{"formula": "MgNb2Ni3", "sg": "P4/mmm", "xc": "r²SCAN", "volume [Å³ per atom]": 13.9}
{"formula": "V6ZnSb", "sg": "Pm-3", "xc": "HSEsol+SOC", "volume [Å³ per atom]": 13.6}
{"formula": "cristobalite-like boron phosphate", "case": "at 4 gigapascals", "xc": "GGA-PBEsol", "volume [Å³ per atom]": 10.0, "experiment": "BPO4 (I-4) at ambient pressure: volume 10.38 Å³/atom (diffraction)"}
{"formula": "NaPbIrH6", "sg": "F-43m", "xc": "GGA-PBEsol", "volume [Å³ per atom]": 11.1}